crystal; space group; system; method; remark; result; measured
Ni2Ge; P6_3/mmc; -; r²SCAN; -; calculated electronic band gap 0.00 eV; -
Ti3NbCu2; P4/mmm; -1.2% biaxial strain in the (100) plane; PBEsol; -; "cell parameter along the c axis 8.863 Å; theoretical density 6.761 g/cm³; ⟨d_NN⟩ 2.673 Å; smallest first-neighbour distance of titanium 2.632 Å; distance from Ti to its farthest first-shell neighbor 3.229 Å; relative change in the (100) interplanar spacing 2.243 %"; -
Mg3BeN2O; P4/mmm; -; PBEsol; -; "C33 321.3 GPa; C44 43.45 GPa; polycrystalline Poisson's ratio ν (Hill average) 0.267; v_L (polycrystal) 8.817 km s⁻¹; transverse sound velocity v_t of the polycrystalline aggregate 4.973 km s⁻¹; Debye characteristic temperature from elastic data 758.5 K"; -
Mg4NiPdGe2; P-6m2; -; PET-OMat-S (machine-learned potential); -; lowest zone-center optical phonon frequency (negative if imaginary) 79.85 cm^-1; -
BaSc2S4O12; P-1; on the lattice of BaSc2Se4O12; mBEEF; doubtful; direction-averaged hole mass m_h (harmonic mean) 2.308 m_e; -
Hf2Co6B; Fm-3m; -; r²SCAN; -; ΔE_f -0.34 eV/atom; -
CdMoF6; R-3; +1.6% biaxial strain in the (0001) plane; PBEsol; -; magnetic moment per atom 0.25 μ_B/atom; -
CrPd2Ag; P4/mmm; -; PBEsol+SOC; -; "density of states within about 0.2 eV of the Fermi energy 0.798 states/eV per atom; maximum local spin moment 3.258 μ_B; largest magnitude of the atomic orbital moment μ_L 0.019 μ_B"; -
CsCl-type RhTi; -; -; LDA; -; atomic volume 14.1 Å³/atom; RhTi (P4/mmm): volume = 14.95 Å³/atom (diffraction)
BaSc4O7; Pmmn; -; PBEsol; doubtful; direction-averaged hole mass m_h (harmonic mean) 3.322 m_e; -
Pt5Ag; Cmmm; -; PBEsol; -; "spectral reflectance at 589 nm 72.64 %; index of refraction n for 589 nm light 1.966; imaginary refractive index (589 nm) 4.466; index of refraction n for 193 nm light 1.449; imaginary refractive index (193 nm) 1.324"; -
VFeAs2; Pmc2_1; spins up-up-down-down; r²SCAN; -; magnetic moment per atom 0.00 μ_B/atom; -